Crystal	Space group	System	Functional	Remark	Result	experimental value
PtN2 (platinum dinitride)	No. 205	-	r2SCAN	-	lattice constant a 4.829 Å; density 13.16 g/cm³; mean distance to the nearest neighbour 1.641 Å; shortest distance between two atoms 1.418 Å	a = 4.804 Å (synchrotron X-ray diffraction)
ZrCd	No. 129	(001) surface, d_slab = 8.9 Å	r²SCAN+SOC	-	work function 3.93 eV	-
Mg5Pd	P31m	neutral Mg-on-Pd antisite, 72-atom cell, Mg-rich	PBEsol	-	defect formation energy 0.05 eV	-
Pd2AsTe	No. 14	-	PBEsol	-	energy of formation -0.36 eV/atom	-
SrS3 (strontium trisulfide)	No. 41	(100) surface, d_slab = 16.9 Å	LDA	-	ionization energy 4.60 eV	-
Ti3Cu4	No. 139	W replacing Ti (10-fold site), substitution level 1/15	PBEsol	doubtful	net spin moment of the cell 0.000 μB	-
Cs2KI3	-	(11-20) film, about 10 Å thick ({110} on the underlying cubic axes), with Tl for the outermost Cs	HSEsol	-	calculated band gap 3.89 eV	-
TiTaNbIr	F-43m	-	HSE06	-	calculated band gap 0.00 eV	-